- PtTe2 [I4/mmm]: rVV10 volume 27.7 Å³ per atom [experimental value: PtTe2 (P-3m1): volume = 24.43 Å³/atom (diffraction)]
- SrPd2Sn2 [I4/mmm]: PET-OMAD-S (machine-learned potential) volume 23.3 Å³ per atom